1. ordered Cd0.5Hg0.5S0.5Te0.5 (space group P3m1), +0.5% biaxial strain in the (11-20) plane: DFT (PBEsol) energy relative to the unstrained cell 0.222 meV/atom, mean in-plane stress, positive in tension 0.323 GPa
2. Heusler AlCo2Ti (space group Fm-3m): DFT-LDA net magnetic moment 0.17 μB/atom; vs measured: saturation moment per atom = 0.185 μB
3. PtFe7 (space group I4/mmm): DFT (PBEsol) volume 11.8 Å³/atom
4. AlLiO2 (space group I-42d), I-4 order: MACE-MPA-0 (machine-learned potential) energy relative to the I-42d order 0.000 meV/atom